Calculated properties

r²SCAN+U ΔSCF, scaled to measurement predicts that witherite (BaCO3) (Pnma) has an estimated lowest 4f→5d absorption energy of Ce³⁺ of 3.70 eV.

r²SCAN+U ΔSCF, scaled to measurement predicts that Y4Zr3O12 (P-1) has an estimated lowest 4f→5d absorption energy of Ce³⁺ of 2.86 eV.

r²SCAN+U ΔSCF, scaled to measurement predicts that La9Al5Se21 (R3) has an estimated lowest 4f→5d absorption energy of Ce³⁺ of 2.77 eV.

PBEsol ΔSCF, scaled to measurement predicts that Lu2Zr2O7 (C2/m) has an estimated lowest 4f→5d absorption energy of Ce³⁺ of 3.34 eV.

r²SCAN+U ΔSCF, scaled to measurement predicts that Sr2Hf7O16 (R-3) has an estimated lowest 4f→5d absorption energy of Ce³⁺ of 3.30 eV.

r²SCAN+U ΔSCF, scaled to measurement predicts that Ba(N3)Cl (P2_1/m) has an estimated lowest 4f→5d absorption energy of Ce³⁺ of 4.16 eV.

r²SCAN+U ΔSCF, scaled to measurement predicts that CsLaP2S6 (P2_1/c) has an estimated lowest 4f→5d absorption energy of Ce³⁺ of 3.43 eV.

r²SCAN+U ΔSCF, scaled to measurement gives Ca2MgO3 (P-3m1) an estimated lowest 4f→5d absorption energy of Ce³⁺ of 2.41 eV.